Simulation summary

| Crystal | Space group | lab value | Functional | Cell volume per atom [A^3/atom] |
|---|---|---|---|---|
| Na2AgSb | Cmcm, No. 63 | volume = 26.50 Å³/atom (diffraction) | PBE | 26.9 |
| KNa2MnH5 | I4/mcm, No. 140 | - | r2SCAN | 14.5 |